| crystal | symmetry | system | method | remark | result | measured |
|---|---|---|---|---|---|---|
| zinc-blende ZnSe | F-43m | -1.5% biaxial strain in the (110) plane | rSCAN | - | volume 22.3 Å³/atom | unstrained ZnSe (F-43m): volume = 22.55 Å³/atom (diffraction) |
| orthorhombic calcium chromium oxide Ca2Cr2O5 | Pbam | +1% biaxial strain in the (001) plane | DFT (PBEsol) | not the ground state | maximum local spin moment 2.179 μ_B; strain energy per atom 1.290 meV atom⁻¹; mean in-plane normal stress in the tension-positive convention 1.714 GPa | - |